DFT results

formula, symmetry, case, theory, result, experiment
trigonal WMoCAl, P3m1, -, DFT (PBEsol), Debye temperature ΘD from the average sound velocity 483.7 K, -
cubic TiWIrAl, F4̄3m, -, DFT (PBEsol), Debye temperature ΘD from the average sound velocity 351.1 K, -
tetragonal Rh₂CuAl, P4/mmm, -, DFT (PBEsol), Debye temperature ΘD from the average sound velocity 433.5 K, -
trigonal AgNiSn₂, P3̄m1, -, DFT (r2SCAN), Debye temperature ΘD from the average sound velocity 257.9 K, -
trigonal ordered Ge₀.₂₅Si₀.₇₅, P3m1, -, DFT (PBEsol), Debye temperature ΘD from the average sound velocity 519.2 K, -
wurtzite MgO, -, -, PET-OMAD-S (machine-learned potential), Debye temperature ΘD from the average sound velocity 562.3 K, "MgO (Fm-3m): Debye temperature = 946 K (calorimetric, low-temperature limit)"
orthorhombic InGaAlP₃, Imm2, -, PET-OMAD-S (machine-learned potential), Debye temperature ΘD from the average sound velocity 365.1 K, -
Na4I3Cl, Pm-3m, -, DFT (PBEsol), Debye temperature ΘD from the average sound velocity 178.8 K, -
cubic La₄PTe₃, Pm3̄m, -, optB88-vdW, Debye temperature ΘD from the average sound velocity 222.6 K, -
tetragonal TiVC₂, P4/mmm, -, DFT (r2SCAN), Debye temperature ΘD from the average sound velocity 988.4 K, -
wurtzite BP, P63mc, -, DFT (PBEsol), Debye temperature ΘD from the average sound velocity 1067 K, "BP (F-43m): Debye temperature = 950 K (calorimetric, T→0 limit from published cryogenic heat capacities)"
AuGa2, Fm-3m, on the lattice of PtGa2, DFT (PBEsol), Debye temperature ΘD from the average sound velocity 168.2 K, "unstrained AuGa2 (Fm-3m): Debye temperature = 140 K (from 197Au recoil-free fraction, Mössbauer recoil-free fraction)"
tetragonal TiCu₂Al, P4mm, -, DFT (PBEsol), Debye temperature ΘD from the average sound velocity 385.1 K, -
CsCl-type CaPd, Pm3̄m, -, DFT (PBE), Debye temperature ΘD from the average sound velocity 231.8 K, -
cubic Sc₃PbS₄, Pm3̄m, -, PET-OMAD-S (machine-learned potential), Debye temperature ΘD from the average sound velocity 340.0 K, -
rhombohedral ordered AlP₀.₅As₀.₅, R3m, -, DFT (PBEsol), Debye temperature ΘD from the average sound velocity 442.4 K; mh* (harmonic average over directions) 0.305 m_0, -
tetragonal SrPbSe₂, P4/mmm, -, DFT (PBEsol), Debye temperature ΘD from the average sound velocity 218.9 K, -
trigonal CdBeSSe, P3m1, -, DFT (PBEsol), Debye temperature ΘD from the average sound velocity 292.5 K, -
rock-salt ScSe, Fm3̄m, -, DFT (r2SCAN), Debye temperature ΘD from the average sound velocity 361.9 K, -
Ba3CdO4, Pm-3m, -, DFT (PBEsol), Debye temperature ΘD from the average sound velocity 298.3 K, -
trigonal HfWSi, P3m1, -, DFT (r2SCAN), Debye temperature ΘD from the average sound velocity 215.1 K, -
wurtzite BeS, -, -, DFT (PBEsol), Debye temperature ΘD from the average sound velocity 708.5 K, -
tetragonal BePd₂, I4/mmm, -, DFT (PBEsol), Debye temperature ΘD from the average sound velocity 398.8 K, -
hexagonal CaHg₂, P6/mmm, -, DFT (PBEsol), Debye temperature ΘD from the average sound velocity 164.9 K, -